DFT results

compound, space group, system, method, remark, result, expt.
Cu2CdSnTe2S2, Fmm2, "(001) biaxial strain, ε = +1%", r2SCAN, -, atomic volume 25.7 Å³ per atom, -
Na4RuPtSb4, C2/m, -, MACE-MPA-0 (machine-learned potential), without LO-TO splitting, highest optical phonon frequency at Γ 188 1/cm, -
Cu2ZnCl6, C2/m, -, optB88-vdW, -, atomic volume 20.2 Å³ per atom, -
fcc Fe, Fm-3m, -, PBE, not the ground state, elastic stiffness c12 143.1 GPa; elastic stiffness c44 179.4 GPa; largest on-site spin moment 1.101 Bohr magnetons, "C12 122 GPa (γ (fcc), single crystal, 1428 K, adiabatic, approximate), C44 77 GPa (fcc, 1428 K), ordered moment 0.7 μB (γ, for Fe, neutron diffraction)"
YMnFe2Al9, C2/m, -, PBE, -, atomic volume 15.2 Å³ per atom, -
Cd2HgTe3, I-4m2, "(001) biaxial strain, ε = -0.8%", Stillinger-Weber (force field), -, atomic volume 33.6 Å³ per atom, -
hcp Ta, P63/mmc, -, LDA, -, atomic volume 17.6 Å³ per atom, Ta (P-421m): volume 18.41 Å³/atom (diffraction)
TaSiCSn, Pmm2, -, PET-MAD-S 1.6 (machine-learned potential), without LO-TO splitting, highest optical phonon frequency at Γ 827 1/cm, -
L12 Pt3Zn, Pm-3m, -, PBE, -, ΔHf -0.32 eV atom⁻¹, -
epsilon-Ag3Sn, Pmmn, "+1.5% biaxial strain in the (001) plane, other dimensions held", PBE, -, mean density of states in a window of roughly ±0.2 eV centred on EF 0.287 states/eV per atom; ⟨σ∥⟩ (tension positive) 2.259 GPa, -
Sn4S5Se3, Cm, Cm order with 33% unlike pairs, PBE+D3, -, calculated Eg^dir 0.863 eV, "SnS1.25Se0.75 (alloy, P-3m1): optical gap 1.71 eV (300 K, piezoreflectance)"
MnP-type WP, Pnma, -, LDA, -, mean density of states in a window of roughly ±0.2 eV centred on EF 0.424 states/eV per atom, -